CeWO4Cl (Pc): theory against experiment

Volume: calculated: GGA-PBEsol 15.25 Å³/atom; PBE0 15.95 Å³/atom; HSE06 hybrid DFT 15.96 Å³/atom; BLYP 17.07 Å³/atom; B3LYP 16.59 Å³/atom; GGA-PBE 16.21 Å³/atom; revPBE 16.87 Å³/atom; HSEsol 15.42 Å³/atom; PBE+D3 15.64 Å³/atom; r2SCAN meta-GGA 15.79 Å³/atom; MS2 15.75 Å³/atom; r²SCAN+D4 15.67 Å³/atom; DFT-LDA 14.67 Å³/atom; r²SCAN+U 15.9 Å³/atom | expt.: 15.78 Å³/atom (298 K, diffraction)